Formula; Symmetry; Case; Functional; Remark; Result
Ta6V7; R-3m; interstitial Br (Br(i)); r2SCAN; -; "Br–host binding energy for a single guest atom -3.66 eV; relaxation volume of one Br interstitial 23.4 Å³; Br-induced change in net cell magnetic moment (one atom added) 0.00 μB"
Ag2GeHgS3Te; Cm; -; r2SCAN; -; high-frequency dielectric constant ε∞ (r2SCAN) 9.04
Ca7SnNb16O32; Cm; -; r²SCANh; -; volume per atom 12.6 Å3/atom
AlGa3Hf2; Cmmm; -; r2SCAN; -; E_f -0.48 eV atom⁻¹
AlN2Sc; Pna21; -; r2SCAN; -; "G-modulus 67 GPa; elastic modulus 177 GPa"
AsGePZn (110); I212121; -; band alignment (HSE06, as a correction to r²SCAN+rVV10); about 0.4 eV more on a face of like energy; HSE06 CBO vs. CdTe at the lowest-energy facet 0.40 eV
CuK2O12P4; Cc; -; r2SCAN; -; compression modulus 40 GPa
CaCdO8W2; I-4; pH: 7; a Pourbaix diagram (r²SCAN+rVV10, with tabulated energies of ions and oxides); -; "ΔG_pbx (pH 7, 1.23 V) 0.03 eV atom⁻¹; mole fraction of constituent elements other than O and H leached or evolved as gas at 1.23 V, pH 7 50 %; volume of O-bearing solid corrosion products normalized to the volume of material consumed (pH 7, 1.23 V) 0.5"